First-principles data

PBEsol run on TaMoS4, nanosheet finished: density of states within about 0.2 eV of the Fermi level = 0.441 states/eV per atom
r2SCAN run on rock-salt LaS (space group Fm-3m) finished: density of states within about 0.2 eV of the Fermi level = 0.523 states/eV per atom, mean Fermi velocity = 7.574 10⁵ m/s
PBE run on orthorhombic HfZrTi3N5 (space group Imm2) finished: density of states within about 0.2 eV of the Fermi level = 0.385 states/eV per atom
PW91 run on rhombohedral ordered Hf0.5Zr0.5N (space group R-3m), -0.75% equibiaxial strain in (0001) finished: density of states within about 0.2 eV of the Fermi level = 0.312 states/eV per atom, mean Fermi velocity = 8.409 10⁵ m/s, energy relative to the unstrained cell = 1.981 meV/atom, mean in-plane stress, positive in tension = -3.607 GPa
PBE run on trigonal BaSi2 finished: density of states within about 0.2 eV of the Fermi level = 0.329 states/eV per atom
LDA run on trigonal AuGaSe2 (space group P3m1), under 1 GPa finished: density of states within about 0.2 eV of the Fermi level = 0.291 states/eV per atom
revPBE+D3(BJ) run on SnGeN2 (space group R-3m) finished: density of states within about 0.2 eV of the Fermi level = 0.281 states/eV per atom, mean Fermi velocity = 5.053 10⁵ m/s
PBE run on tetragonal ZrAgGe (space group I4/mmm), -0.5% strain applied along the [110] axis finished: density of states within about 0.2 eV of the Fermi level = 0.284 states/eV per atom
r2SCAN run on Al, under 16 GPa finished: density of states within about 0.2 eV of the Fermi level = 0.300 states/eV per atom, mean Fermi velocity = 16.05 10⁵ m/s, melting point = 2021 K [experiment: Al (fcc, Fm-3m) at ambient pressure: melting point 931 K]
PBEsol run on monoclinic PtPd2Cd (space group C2/m), +1.5% equibiaxial strain in (100) finished: density of states within about 0.2 eV of the Fermi level = 0.868 states/eV per atom, mean Fermi velocity = 3.221 10⁵ m/s, mean in-plane stress, positive in tension = 3.945 GPa
PBEsol run on VIr3 (space group Pm-3m), on the lattice of VPt3 finished: density of states within about 0.2 eV of the Fermi level = 0.601 states/eV per atom, mean Fermi velocity = 4.420 10⁵ m/s, Drude plasma energy (mean over directions) = 5.255 eV, resistivity times mean free path, ρλ (mean over directions) = 10.90 10⁻¹⁶ Ω m²
PBE+D3(BJ) run on hexagonal PbMgSe2 (space group P-6m2) (remark: doubtful) finished: density of states within about 0.2 eV of the Fermi level = 0.238 states/eV per atom
PBE run on tetragonal BaSrRuO4 (space group I4mm), +1% equibiaxial strain in (001) finished: density of states within about 0.2 eV of the Fermi level = 0.628 states/eV per atom, energy relative to the unstrained cell = 2.553 meV/atom, mean in-plane stress, positive in tension = 2.513 GPa
MS2 run on AuCu3-type LuGa3 finished: density of states within about 0.2 eV of the Fermi level = 0.399 states/eV per atom
PBE run on tetragonal MoFePtNi (space group P4mm) finished: density of states within about 0.2 eV of the Fermi level = 0.830 states/eV per atom, mean Fermi velocity = 3.169 10⁵ m/s, spin polarisation near the Fermi level = -32.59 %, largest spin moment on one atom = 2.890 μB
PBE run on rock-salt TiN (space group Fm-3m), -3% uniaxial strain along [001] finished: density of states within about 0.2 eV of the Fermi level = 0.419 states/eV per atom, mean Fermi velocity = 7.064 10⁵ m/s, energy relative to the unstrained cell = 17.40 meV/atom, uniaxial stress, positive in tension = -19.57 GPa
PBE run on cubic SrSnNbTiO6 (space group F-43m), +0.75% equibiaxial strain in (001) finished: density of states within about 0.2 eV of the Fermi level = 0.274 states/eV per atom, energy relative to the unstrained cell = 1.350 meV/atom, mean in-plane stress, positive in tension = 2.466 GPa
PBE run on tetragonal ordered Zr0.5Ti0.5N (space group P4/mmm) finished: density of states within about 0.2 eV of the Fermi level = 0.435 states/eV per atom, mean Fermi velocity = 6.998 10⁵ m/s, shear modulus (Hill average) = 164.1 GPa, Young's modulus (Hill average) = 405.6 GPa, elastic constant C11 = 462.5 GPa, elastic constant C12 = 182.5 GPa
PBE+U run on cubic Y2RuAlO6 (space group Fm-3m), under 20 GPa finished: density of states within about 0.2 eV of the Fermi level = 0.343 states/eV per atom
PW91 run on hexagonal AuGeN (space group P63mc) finished: density of states within about 0.2 eV of the Fermi level = 0.200 states/eV per atom
PBEsol run on orthorhombic NbMoRuCo (space group Pmmm), +1% equibiaxial strain in (100) finished: density of states within about 0.2 eV of the Fermi level = 1.061 states/eV per atom, mean Fermi velocity = 4.438 10⁵ m/s, energy relative to the unstrained cell = 2.138 meV/atom, mean in-plane stress, positive in tension = 2.675 GPa
revPBE run on Fe3Co2Pd (space group P4/mmm), on the lattice of Fe3Co2Ni finished: density of states within about 0.2 eV of the Fermi level = 0.961 states/eV per atom, spin polarisation near the Fermi level = -70.90 %, largest spin moment on one atom = 2.847 μB
PBEsol run on cubic CoPd (space group Pm-3m) finished: density of states within about 0.2 eV of the Fermi level = 1.635 states/eV per atom, mean Fermi velocity = 2.394 10⁵ m/s, spin polarisation near the Fermi level = -88.18 %, largest spin moment on one atom = 2.025 μB, energy relative to the P-6m2 structure = 104.1 meV/atom [experiment: CoPd (alloy, Fm-3m): ordered moment 2 μB (for Co, neutron diffuse scattering)]
WC run on monoclinic Pt2PdCoSi4 (space group Pm) finished: density of states within about 0.2 eV of the Fermi level = 0.280 states/eV per atom